## LaIr3Ge2 (P6/mmm)
r2SCAN results
atomic volume: 17.7 Å³/atom

## Sr7MgAl16Si16O64 (P1), no spin
r2SCAN results
formation energy: -3.23 eV per atom

## HgNi2Y6 (Immm), (100) face
r2SCAN results
remark: on (100)
dissociative adsorption barrier of gas-phase H2 (r2SCAN): 0 eV

## GaNi9Y2 (Cmmm), (131) face
r2SCAN results
surface energy: 2.07 J/m2

## Ta4Ti3Ba2O18 (P2_1/c)
HSE06 results
theoretical E_g: 4.56 eV

## YAlGeO5 (Pbam)
r2SCAN results
r2SCAN-calculated ε_inf: 3.65

## CsAsSe2 (P21/c)
r2SCAN+rVV10 results
ρ_calc: 4.54 g/cm³
decomposition energy ΔE_d (compound minus competing phases): -11 meV atom⁻¹
cohesive energy per atom: 3.07 eV per atom

## TiAl3-type Ga3Ta, (112) face
LDA results
workfunction: 4.65 eV

## MnSr2SbO6 (I4/m)
r2SCAN results
atomic volume: 12.4 Å³/atom

## tantalum (P6_3/mmc), (11-20) face
r2SCAN results
surface energy: 2.64 J/m2
experiment: Ta (Im-3m): mean surface energy 2.5 J/m² (solid-vapor, at the melting point)

## NiSr2Si (R3m), (0001) face
BEEF-vdW, on RPBE's structures results
O adsorption energy (BEEF-vdW): -2.07 eV

## VS4I (P-1)
r2SCAN results
total magnetic moment per atom: 0.00 μB/atom

## Sn2Cu2Sr (C2/m), (310) face
r2SCAN results
surface energy: 0.68 J/m2

## PtTi3C (Cmcm)
r2SCAN results
formation energy: -0.90 eV per atom

## CN (R-3m)
HSE06 results
theoretical smallest direct band-gap energy E_g,dir: 3.05 eV

## Ga3AlSbAs3 (R3m), no spin
r2SCAN+rVV10 results
ρ_calc: 5.03 g/cm³
cohesive energy per atom: 3.49 eV per atom

## tetrafluoroammonium tetrafluoroborate (Pbcm)
G0W0 from r2SCAN results
theoretical spin-orbit-corrected G0W0 minimum direct gap: 10.91 eV
theoretical offset of the smallest direct gap above the band gap in G0W0 with SOC: 0.08 eV

## Ir4YCa (F-43m)
r2SCAN+rVV10 results
atomic volume: 17.6 Å³/atom

## GaHf2Ge (P2_1/m)
RPBE results
H adsorption energy (RPBE): -0.473 eV

## Rh2Pt3Se10 (C2/m)
r2SCAN+rVV10 results
shear modulus of elasticity: 35 GPa
elastic modulus (E): 90 GPa

## ZnGeTeO6 (P321)
HSE06 results
formation energy: -1.32 eV per atom

## In3CuZr5 (P-62m)
PBEsol results
atomic volume: 20.8 Å³/atom

## CdSe2O5 (C2/c)
r2SCAN results
atomic volume: 15.2 Å³/atom
experiment: volume 14.89 Å³/atom (298 K, diffraction)

## Ga8P8PoSe31 (P1)
optB86b-vdW results
atomic volume: 27.8 Å³/atom

## ordered Sn0.5Ge0.5Te (Pm), F at an interstitial site
the study of a defect (r2SCAN+rVV10, against HSE06's band edges) results
defect formation enthalpy at mid-gap E_F under the growth conditions most favourable to the defect: 0.65 eV
interstitial formation energy at mid-gap (elemental reference): -2.80 eV

## Zr3Hf6O (Cmc2_1), (061) face
r2SCAN results
surface energy: 1.94 J/m2

## TaZrN (P4/nmm)
r2SCAN results
surface energy γ of the lowest-energy face in its most stable termination at the nitrogen-rich limit: 1.48 J/m2
WF of the most easily formed facet in its most stable termination at the nitrogen-rich chemical potential limit: 1.97 eV

## Al3AgZr12 (P4/mmm), (001) face
r2SCAN results
fluorine adsorption energy calculated with the r²SCAN functional: -2.829 eV

## Co2MgSc3 (P4/mmm)
r2SCAN results
surface energy of the most stable facet and termination: 0.92 J/m2
WF of the most easily formed facet in its most stable termination: 3.34 eV

## Ni6CoZr2 (C2/m), (001) face
the study of adsorption in BEEF-vdW (on RPBE's structures) results
BEEF-vdW error estimate for E_ads(H): 0.07 eV

## Ti4CaN5 (I4/m)
r2SCAN results
total magnetic moment per atom: 0.00 μB/atom

## Al2Ag3Rb (Cmcm), temperature: 1200
PET-MAD results
maximum minus minimum axial CTE (300–1200 K, uMLIP MD): 21.0 ppm/K